DFT results

Task: estimate the DFT-PBEsol result for BiSbSeTe2 (P2/m).
Answer: calculated bandgap 0.00 eV

Q: What does PW91 give for Sc2GaN3 (P-3m1) (on the lattice of Sc2InN3)?
A: The calculated bandgap is 0.90 eV.

Task: estimate the rSCAN result for MoIr (Pm-3m).
Answer: average volume per atom 15.3 Å³ per atom
When MoIr (Pmma) is measured, the volume is 14.64 Å³/atom (diffraction).

Q: What does PBE+D3 give for InLiO (C2/m)?
A: The calculated bandgap is 0.00 eV.

Q: What does SevenNet-l3i5 (machine-learned potential) give for CdCrSi (C2)?
A: The ΔEf is 0.18 eV/atom.

Task: estimate the DFT-PBE result for cubic zirconia (Fm-3m) (at 10 GPa).
Answer: softest optical mode frequency at q = 0 (negative if unstable) 263.9 cm^-1, average ε∞ 5.766, n∞ (orientational average) 2.401 and birefringence n∥ − n⊥ relative to the optic axis 0.000
Experimentally, ZrO2 (baddeleyite, P21/c) at ambient pressure has a size of the birefringence of 0.07 (greatest minus least index). Experimentally, ZrO2 (cubic, Fm-3m) at ambient pressure has an electronic permittivity of 4.8 and a refractive index of 2.15 (gemstone cubic zirconia).

Task: estimate the PET-OMAD-S (machine-learned potential) result for HfWSi2 (P4/mmm).
Answer: ΔEf -0.27 eV/atom

Task: estimate the DFT-PBE result for Li4CaB2O6 (Pnnm) (+1.5% biaxial strain in the (100) plane).
Answer: strain energy per atom 1.448 meV per atom and mean in-plane stress (negative in compression) 1.821 GPa

Task: estimate the DFT-r2SCAN result for LiBa2ReO6 (Fm-3m) (on the lattice of LiSr2ReO6).
Answer: GH 70.46 GPa, Young's modulus (Voigt–Reuss–Hill average) 183.3 GPa, elastic stiffness coefficient c11 218.3 GPa, elastic stiffness coefficient c12 121.0 GPa and elastic stiffness coefficient c44 90.31 GPa

Task: estimate the DFT-PBEsol result for LiTl3Ga3Bi (P4mm) (+2.4% shear strain between [110] and [001]).
Answer: nearest-neighbor distance averaged over all atoms 2.931 Å, shortest bond length from Bi to its first coordination sphere 3.016 Å and largest Bi–ligand distance in the first coordination shell 3.722 Å

Task: estimate the DFT-PBE result for Cu6InSn (P4/mmm) (-0.5% biaxial strain in the (001) plane).
Answer: out-of-plane strain ε⊥ for the (001) orientation 0.573 %

Q: What does PET-OMat-S (machine-learned potential) give for LiScTa (P6_3/mmc) (remark: without LO-TO splitting)?
A: The highest-frequency Γ mode without LO–TO splitting is 424 cm^-1.

Task: estimate the PBE+D3(BJ) result for BiSbTe3 (C2/m).
Answer: ΔEf -0.12 eV/atom

Task: estimate the MACE-MPA-0 (machine-learned potential) result for Li2MgPb (Fm-3m).
Answer: softest optical mode frequency at q = 0 (negative if unstable) 111.8 cm^-1

Task: estimate the DFT-PBE result for KLaTi2O6 (Pmm2) (-2.4% uniaxial strain along [001]).
Answer: average volume per atom 12.2 Å³ per atom

Q: What does DFT-PBEsol give for FeBiI (Pmn21) (-2.25% uniaxial strain along [001], other dimensions held)?
A: The nearest-neighbor distance averaged over all atoms is 2.581 Å, the shortest bond length from Bi to its first coordination sphere is 2.587 Å and the largest Bi–ligand distance in the first coordination shell is 2.650 Å.

Task: estimate the DFT (LDA) result for a 2D sheet of Bi3AsSe3Te3 (remark: doubtful).
Answer: E_vac − E_VBM 5.64 eV

Q: What does DFT-PBE give for HZO (P2_1/c)?
A: The E − E(P4/mmm) is -40.55 meV per atom.

Task: estimate the SevenNet-0+D3(BJ) (machine-learned potential) result for vanadium(III) oxychloride (Pmmn) (+2.25% biaxial strain in the (001) plane) (remark: without LO-TO splitting).
Answer: highest-frequency Γ mode without LO–TO splitting 451 cm^-1

Task: estimate the DFT-PBEsol result for IrCu2Al3 (Fmm2).
Answer: mean density of states in a window of roughly ±0.2 eV centred on EF 0.383 states/eV per atom

Q: What does DFT-r2SCAN give for Ca2SnPBr3 (P4/mmm)?
A: The average volume per atom is 29.6 Å³ per atom.

Task: estimate the DFT-r2SCAN result for MoAl2 (Fm-3m) (remark: doubtful).
Answer: total magnetic moment per atom 0.61 μB/atom

Q: What does DFT-PBE give for Pb2Pd3Al (R-3m)?
A: The ΔEf is -0.34 eV/atom.

Task: estimate the DFT-PBE result for TaSnSe4 (P-3m1).
Answer: mean density of states in a window of roughly ±0.2 eV centred on EF 0.340 states/eV per atom

Task: estimate the DFT-PBEsol result for cubic lead zirconate (remark: doubtful).
Answer: hole effective mass (harmonic mean over directions) 1.561 mₑ

Q: What does DFT-PBEsol give for In2Ga2As3P (P3m1) (+2% biaxial strain in the (10-10) plane)?
A: The c is 13.83 Å, the density ρ is 5.108 g/cc, the nearest-neighbor distance averaged over all atoms is 2.501 Å, the shortest bond length from As to its first coordination sphere is 2.497 Å, the largest As–ligand distance in the first coordination shell is 2.674 Å and the out-of-plane strain ε⊥ for the (10-10) orientation is -1.310 %.

Task: estimate the DFT-PBEsol result for Ga3AlN2P2 (P3m1).
Answer: ΔEf -0.45 eV/atom

Task: estimate the PET-MAD-S 1.6 (machine-learned potential) result for Sn5GeSi4 (R3m).
Answer: elastic stiffness coefficient c44 23.81 GPa, ν_VRH 0.293, theoretical Vickers hardness (Hv, empirical model) 3.988 GPa, polycrystalline longitudinal sound velocity 4.379 km/s, transverse elastic wave velocity in the polycrystal 2.369 km/s and θD from elastic constants 260.9 K

Q: What does PBE+D3(BJ) give for 2H-tin disulfide (P-3m1) (+1.8% shear strain between [1-100] and [0001])?
A: The softest optical mode frequency at q = 0 (negative if unstable) is 201.0 cm^-1.

Q: What does MACE-MPA-0 (machine-learned potential) give for Zr2TiN3 (P-3m1) (-1% biaxial strain in the (0001) plane)?
A: The strain energy per atom is 3.040 meV per atom and the mean in-plane stress (negative in compression) is -4.311 GPa.

Task: estimate the DFT-PBE result for PbO (Pmn21) (on the lattice of SnO).
Answer: average electron effective mass 0.27 mₑ

Q: What does PBE0 give for rock-salt SrTe (Fm-3m) (-2.4% biaxial strain in the (111) plane)?
A: The calculated Eg^dir is 3.733 eV.
When unstrained SrTe (Fm-3m) is measured, the smallest direct gap is 3.6 eV (optical spectroscopy).